Computed values

* ordered NiGe<sub>0.5</sub>Si<sub>0.5</sub> (Pmn2<sub>1</sub>, No. 31), (010)-oriented surface, thickness t = 16.0 Å: DFT-PBEsol work function 4.71 eV
* Pt (Fm-3m), (110) surface, 6.9 Å film: DFT-PBEsol work function 5.20 eV [expt.: work function = 5.4 eV ((110) face)]
* ordered In<sub>0.5</sub>Ga<sub>0.5</sub>Se<sub>0.75</sub>Te<sub>0.25</sub>, substitutional arsenic on the selenium site (site 3 of 3) in a sheet, 8.33% As doping: DFT-PBE (remark: doubtful) work function 5.24 eV
* OsSbSe (P21/c), (010) surface, 9.5 Å film: DFT-PBEsol work function 4.68 eV
* FeB-type hafnium monosilicide, (100)-oriented surface, thickness t = 13.7 Å: rev-vdW-DF2 work function 3.15 eV
* γ-TiCu (P4/nmm, No. 129), (100)-oriented surface, thickness t = 7.8 Å: DFT-PBEsol work function 3.63 eV
* Ag1 Li1, (10-10)-oriented film, thickness ≈ 8 Å, Au substituted for the outermost Li: DFT-PBE work function 4.49 eV
* Cd1 Na2 Si1 (F-43m, No. 216), (110)-oriented surface, thickness t = 9.9 Å: DFT-r2SCAN work function 2.65 eV
* ZrTaN2 (C2/m), (010) surface, 7.6 Å film: DFT-r2SCAN work function 3.91 eV
* Cu2 Ga1 Sr1 (R-3m, No. 166), (11-20)-oriented surface, thickness t = 8.4 Å: DFT-PBE work function 3.54 eV
* Nb2Se3 (P21/m), (010) surface, 6.9 Å film: r2SCAN+D3(BJ)-ATM work function 4.91 eV
* Ir1 Ru1 Si2 (P4/mmm, No. 123), (110)-oriented surface, thickness t = 19.0 Å: r2SCAN+SOC work function 4.84 eV
* nickel germanide, (001)-oriented film, thickness ≈ 9 Å, Al substituted for the outermost Ge: DFT-PBEsol work function 4.08 eV
* 3R-tantalum disulfide, atomically thin sheet, 4 monolayers: SCAN work function 6.13 eV [expt.: TaS2 (P63/mmc): work function = 5.6 eV]
* CaGe (Cmcm), (001) surface, 3.9 Å film: DFT (LDA) work function 3.11 eV
* Ge2 Ir1 Ni1 (P2<sub>1</sub>/m, No. 11), (010)-oriented surface, thickness t = 3.6 Å: DFT-PBEsol work function 4.69 eV
* ordered W<sub>0.5</sub>Mo<sub>0.5</sub>, (010)-oriented film, ~9 Å thick ({110} of the parent cubic lattice), outermost Mo replaced by Ta: DFT-PBEsol work function 4.86 eV
* Ru1 Si1 Ti1 (Pnma, No. 62), (001)-oriented surface, thickness t = 7.2 Å: DFT-PBE work function 3.63 eV
* Au1 Cu1 Sn2 (P-3m1, No. 164), (10-10)-oriented surface, thickness t = 11.0 Å: DFT-PBE work function 4.36 eV
* AuCu3-type lanthanum tristannide, (111)-oriented surface, thickness t = 13.7 Å: revPBE work function 3.55 eV
* As1 Ni1 Rh1 (P4/nmm, No. 129), (100)-oriented surface, thickness t = 7.1 Å: DFT-r2SCAN work function 4.83 eV
* B19 WIr, (001)-oriented surface, thickness t = 9.7 Å: DFT-PBE work function 5.10 eV
* Pt1 Ru5 (Pmmn, No. 59), (010)-oriented surface, thickness t = 19.3 Å: DFT-r2SCAN work function 5.21 eV
* titanium disulfide, neutral sulfur vacancy in a sheet, cell size N<sub>atoms</sub> = 48: DFT-PBE work function 5.55 eV
* ZrTiSe4, sheet: revPBE work function 5.19 eV
* Bi1 Ge1 Sb1 Se4, substitutional magnesium on the antimony site in a sheet, 1 of 4 replaced: DFT-HSE06 work function 5.76 eV
* Nb1 S4 W1 (Cm, No. 8), atomically thin sheet, 2 monolayers: DFT-PBE work function 5.92 eV
* ordered WSi<sub>0.5</sub>Ge<sub>1.5</sub> (Amm2, No. 38), (010)-oriented surface, thickness t = 7.0 Å: DFT-PBE work function 4.37 eV
* Al1 As1 W1 (I4mm, No. 107), (110)-oriented surface, thickness t = 4.6 Å: DFT-PBEsol work function 4.25 eV
* Au1 In1 Pd1 Sn1 (P3m1, No. 156), (11-20)-oriented surface, thickness t = 4.2 Å: DFT-r2SCAN work function 4.42 eV
* Co2 Ge1 Ni1 Si1 (P3m1, No. 156), (11-20)-oriented surface, thickness t = 7.6 Å: DFT-PBEsol work function 4.90 eV
* NbC, (001) film, about 11 Å thick, with Hf for the outermost Nb: DFT-PBE work function 3.29 eV